SmBi2O4Br (P4/mmm): theory against experiment

Volume: calculated: r²SCAN 17.87 Å³/atom; HSEsol 17.15 Å³/atom; HSE06 17.76 Å³/atom; r2SCAN+rVV10 17.59 Å³/atom; r2SCAN+D4 17.63 Å³/atom; MACE-MPA-0 (machine-learned potential) 18.31 Å³/atom; PBEsol 17.34 Å³/atom | measured: 17.56 Å³/atom (diffraction)
Lattice constant a: calculated: PBEsol 3.891 Å | measured: 3.908 Å (diffraction)
Lattice constant c: calculated: PBEsol 9.162 Å | measured: 9.194 Å (diffraction)